Computed values

formula  symmetry  system  theory  result  experiment
rock-salt CaO  Fm-3m  -2% biaxial strain in the (111) plane  HSE06 hybrid DFT  theoretical lowest direct band-gap energy E_dir 5.612 eV  unstrained CaO (NaCl structure, Fm-3m): smallest direct gap 6.88 eV (2 K, at X)
orthorhombic InPS4  I222  -  GW (G0W0 from r²SCAN)  theoretical lowest direct band-gap energy E_dir 3.927 eV  InPS4 (I-4): band gap 3.44 eV
trigonal CsScGeBr6  P312  -  HSE06 hybrid DFT  theoretical lowest direct band-gap energy E_dir 3.920 eV  -
MgHg2SeTe2  P3m1  -  HSE06 hybrid DFT  theoretical lowest direct band-gap energy E_dir 0.300 eV; hole effective mass (harmonic mean over directions) 0.104 mₑ  -
tetragonal lithium lanthanum titanium oxide (LiLaTiO4)  P4/nmm  -  HSE06 hybrid DFT  theoretical lowest direct band-gap energy E_dir 4.149 eV  -
tetragonal rhenium aluminum germanide (ReAlGe)  P4/nmm  -  HSE06 hybrid DFT  theoretical lowest direct band-gap energy E_dir 1.476 eV  -
ScCuOSe  P4/nmm  on the lattice of ScCuOS  HSE06 hybrid DFT  theoretical lowest direct band-gap energy E_dir 2.759 eV  -
trigonal indium aluminum arsenide (InAl3As4)  P3m1  using the InAl3P4 cell parameters  DFT (PBEsol)  theoretical lowest direct band-gap energy E_dir 1.276 eV  -
hexagonal scandium aluminum nitride (ScAl2N3)  P-6m2  +0.75% uniaxial strain parallel to [1-100]  MGGAC  theoretical lowest direct band-gap energy E_dir 3.472 eV  -
PtS  P42/mmc  +1.5% shear strain between [110] and [001]  revPBE0  theoretical lowest direct band-gap energy E_dir 2.523 eV  unstrained PtS (P42/mmc): optical gap 0.8 eV (298 K)
tetragonal Cs2TeCl4I2  I4/mmm  at a pressure of 4.5 GPa  HSE06 hybrid DFT  theoretical lowest direct band-gap energy E_dir 2.229 eV  -
wurtzite MgTe  -  -  rSCAN  theoretical lowest direct band-gap energy E_dir 3.107 eV  band gap 3.49 eV (β, wurtzite, direct)